When tetragonal Ag4ZrSc5 (#123) is calculated with r2SCAN, the unit cell dimension a is 3.354 angstrom, the c-axis lattice parameter is 18.40 angstrom, the calculated density is 5.998 g/cm^3, the ⟨dNN⟩ is 2.978 angstrom and the average bond length from Zr to its 12 closest atoms is 3.253 angstrom.

We ran r2SCAN on monoclinic LaBa5O6 (#12) and found that its unit cell dimension a is 6.699 angstrom, its b-axis lattice constant is 11.60 angstrom and its c-axis lattice parameter is 6.678 angstrom.

We ran r2SCAN on Cl_S in rhombohedral titanium(III) sulfide (Ti2S3) (#148) (substitution level 1/18) and found that its unit cell dimension a is 5.961 angstrom, its c-axis lattice parameter is 17.33 angstrom, its ⟨d⟩ from the doped site to its 4 NNs is 2.619 angstrom and its relative change in volume per atom is 0.492 %.

We ran r2SCAN on La_Ba in tetragonal Ti5Ba2O9 (#123) (substitution level 1/4) and found that its unit cell dimension a is 3.999 angstrom, its c-axis lattice parameter is 12.12 angstrom, its ⟨d⟩ from the doped site to its 12 NNs is 2.772 angstrom and its relative change in volume per atom is -1.325 %.

When Zn_Si in B20 ruthenium monosilicide (substitution level 1/16) is calculated with r2SCAN, the unit cell dimension a is 4.709 angstrom, the ⟨d⟩ from the doped site to its 13 NNs is 2.717 angstrom and the relative change in volume per atom is 0.229 %.

When K substituting for Ba (site 1 of 2) in 6H-BaRuO3 (P63/mmc) (1 in 6) is calculated with r2SCAN, the unit cell dimension a is 5.700 angstrom, the c-axis lattice parameter is 13.94 angstrom, the ⟨d⟩ from the doped site to its 12 NNs is 2.875 angstrom and the relative change in volume per atom is -0.978 %.

We ran PBEsol on K_Ba (site 1 of 3) in monoclinic Ba5Sb4 (#14) (substitution level 1/20) and found that its unit cell dimension a is 9.853 angstrom, its b-axis lattice constant is 8.975 angstrom, its c-axis lattice parameter is 8.945 angstrom, its ⟨d⟩ from the doped site to its 6 NNs is 3.651 angstrom and its relative change in volume per atom is -0.642 %.

When Te substituting for As in NiAs-type AlAs (P63/mmc) (1 in 18) is calculated with r2SCAN, the unit cell dimension a is 3.770 angstrom, the c-axis lattice parameter is 5.971 angstrom, the ⟨d⟩ from the doped site to its 6 NNs is 2.819 angstrom and the relative change in volume per atom is 1.713 %.

When kesterite-type CZTSe is calculated with r2SCAN, the unit cell dimension a is 5.697 angstrom and the c-axis lattice parameter is 11.38 angstrom. In experiments on it, a = 5.685, c = 11.329 Å.

When rhombohedral Al4GaIn2As7 (#160) is calculated with r2SCAN, the unit cell dimension a is 4.097 angstrom and the c-axis lattice parameter is 70.40 angstrom.

We ran r2SCAN on trigonal CoZr6Se2 (#157) and found that its unit cell dimension a is 7.492 angstrom and its c-axis lattice parameter is 3.580 angstrom.

We ran r2SCAN on monoclinic V2Ta2C3 (#12) and found that its unit cell dimension a is 10.32 angstrom, its b-axis lattice constant is 3.063 angstrom, its c-axis lattice parameter is 5.200 angstrom, its calculated density is 10.51 g/cm^3, its ⟨dNN⟩ is 2.061 angstrom and its ∠(a, c) of the conventional cell is 106.1 deg.

When Se_Cl in monoclinic N5S5Cl (#15) (substitution level 1/4) is calculated with r²SCAN+D3(BJ), the unit cell dimension a is 7.960 angstrom, the b-axis lattice constant is 14.22 angstrom, the c-axis lattice parameter is 7.261 angstrom, the ⟨d⟩ from the doped site to its 16 NNs is 3.414 angstrom and the relative change in volume per atom is 0.463 %.

We ran r2SCAN on orthorhombic AlGa3Au4La2 (#21) and found that its unit cell dimension a is 6.290 angstrom, its b-axis lattice constant is 6.321 angstrom and its c-axis lattice parameter is 10.47 angstrom.

We ran PBEsol on tetragonal Ni5Fe (#123) and found that its unit cell dimension a is 2.455 angstrom, its c-axis lattice parameter is 10.46 angstrom, its calculated density is 9.203 g/cm^3, its ⟨dNN⟩ is 2.448 angstrom and its minimum interatomic distance is 2.441 angstrom.

When monoclinic W4Ta2Ti (#12) is calculated with r2SCAN, the unit cell dimension a is 10.12 angstrom, the b-axis lattice constant is 3.203 angstrom, the c-axis lattice parameter is 7.203 angstrom, the calculated density is 16.42 g/cm^3, the ⟨dNN⟩ is 2.755 angstrom and the ∠(a, c) of the conventional cell is 97.54 deg.

We ran r2SCAN on Sb_P in monoclinic Y4PSe2S (#10) (substitution level 1/4) and found that its unit cell dimension a is 6.967 angstrom, its b-axis lattice constant is 4.034 angstrom, its c-axis lattice parameter is 7.079 angstrom, its ⟨d⟩ from the doped site to its 6 NNs is 2.940 angstrom and its relative change in volume per atom is 1.978 %.

We ran r2SCAN on monoclinic Al2Ga4P3Sb3 (#6) and found that its unit cell dimension a is 7.116 angstrom, its b-axis lattice constant is 4.108 angstrom and its c-axis lattice parameter is 10.07 angstrom.

We ran HSE06 on palmierite-type Mo2PbK2O8 and found that its unit cell dimension a is 6.074 angstrom, its c-axis lattice parameter is 20.89 angstrom, its calculated density is 4.517 g/cm^3, its ⟨dNN⟩ is 1.948 angstrom and its average bond length from Mo to its 4 closest atoms is 1.760 angstrom.

When orthorhombic Ga6PSb5 (#25) is calculated with r2SCAN, the unit cell dimension a is 4.261 angstrom, the b-axis lattice constant is 12.80 angstrom and the c-axis lattice parameter is 5.993 angstrom.

We ran PBEsol on Ti substituting for Al (site 1 of 2) in InYAl2N4 (P3m1) (under +3% of biaxial strain in the (0001) plane (on the ordered crystal's own axes), 1 in 8) and found that its unit cell dimension a is 3.472 angstrom, its c-axis lattice parameter is 10.54 angstrom, its ⟨d⟩ from the doped site to its 4 NNs is 2.013 angstrom and its relative change in volume per atom is -0.546 %.

When monoclinic AlGaInN3 (#9) is calculated with r2SCAN, the unit cell dimension a is 9.838 angstrom, the b-axis lattice constant is 5.664 angstrom, the c-axis lattice parameter is 5.269 angstrom and the ∠(a, c) of the conventional cell is 90.09 deg.

We ran r2SCAN on hexagonal Sr6SiSn2 (#189) and found that its unit cell dimension a is 8.734 angstrom, its c-axis lattice parameter is 5.010 angstrom, its calculated density is 3.970 g/cm^3, its ⟨dNN⟩ is 3.420 angstrom and its minimum interatomic distance is 3.316 angstrom.

We ran r2SCAN on Ag substituting for Ru in L12 NbRu3 (Pm-3m) (1 in 24) and found that its unit cell dimension a is 3.879 angstrom, its ⟨d⟩ from the doped site to its 12 NNs is 2.787 angstrom and its relative change in volume per atom is 0.548 %.

When Y2C3N6 (P-1) is calculated with r2SCAN, the unit cell dimension a is 3.775 angstrom, the b-axis lattice constant is 5.225 angstrom and the c-axis lattice parameter is 7.391 angstrom.

When Al substituting for Zn in Mg2ScZn (P4mm) (1 in 8) is calculated with r2SCAN, the unit cell dimension a is 3.164 angstrom, the c-axis lattice parameter is 8.179 angstrom, the ⟨d⟩ from the doped site to its 12 NNs is 2.967 angstrom and the relative change in volume per atom is 0.413 %.

We ran r2SCAN on Si4C3Sn (Cm) and found that its unit cell dimension a is 5.810 angstrom, its b-axis lattice constant is 3.362 angstrom, its c-axis lattice parameter is 11.51 angstrom, its calculated density is 4.004 g/cm^3, its ⟨dNN⟩ is 1.984 angstrom and its ⟨dNN⟩ for C is 1.921 angstrom.

We ran r2SCAN on Ge_Cr in C15 Cr2Nb (#227) (substitution level 1/16) and found that its unit cell dimension a is 6.911 angstrom, its ⟨d⟩ from the doped site to its 6 NNs is 2.516 angstrom and its relative change in volume per atom is 0.527 %.

When O_B in tetragonal dimanganese boride (Mn2B) (#140) (dopant: O, 12.5%) is calculated with r2SCAN, the unit cell dimension a is 5.046 angstrom, the c-axis lattice parameter is 4.107 angstrom, the ⟨d⟩ from the doped site to its 10 NNs is 2.297 angstrom and the relative change in volume per atom is 1.887 %.

When tetragonal NiCsC2N2Cl (#139) is calculated with r2SCAN, the unit cell dimension a is 7.101 angstrom and the c-axis lattice parameter is 11.02 angstrom.

When hexagonal InNb4SiC2 (#187) is calculated with r2SCAN, the unit cell dimension a is 3.205 angstrom and the c-axis lattice parameter is 13.38 angstrom.

We ran r2SCAN on GaMo2C MAX phase and found that its unit cell dimension a is 3.060 angstrom and its c-axis lattice parameter is 13.06 angstrom. Experiment gives it a = 3.01, c = 13.18 Å (MAX phase).